LiCd$_2$InTe$_4$ (lithium cadmium indium telluride) (I$\bar{4}$2m) / r2SCAN+rVV10 / formation energy per atom: -0.63 eV atom⁻¹
intermetallic MnSn$_4$ (I4/mmm) / r2SCAN+rVV10 / formation energy per atom: 0.01 eV atom⁻¹
CuZn$_2$AlS$_4$ (copper zinc aluminum sulfide) (I$\bar{4}$2m) / DFT (r2SCAN) / formation energy per atom: -0.98 eV atom⁻¹
CdAl$_4$As$_4$S (I$\bar{4}$) / DFT (r2SCAN) / formation energy per atom: -0.62 eV atom⁻¹
Zn$_2$Al$_2$S$_5$ (zinc aluminum sulfide) (P2$_1$) / r2SCAN+rVV10 / formation energy per atom: -1.14 eV atom⁻¹
Ca$_2$PtSi$_2$ (calcium platinum silicide) (Immm) / DFT (r2SCAN) / formation energy per atom: -0.84 eV atom⁻¹
Fe3Al (Fm-3m) / DFT (r2SCAN) / formation energy per atom: -0.14 eV atom⁻¹ [measured: formation enthalpy = -78 kJ/mol (assessed experimental data)]
Cs$_2$As$_3$ (cesium arsenide) (Fmmm) / DFT (r2SCAN) / formation energy per atom: -0.59 eV atom⁻¹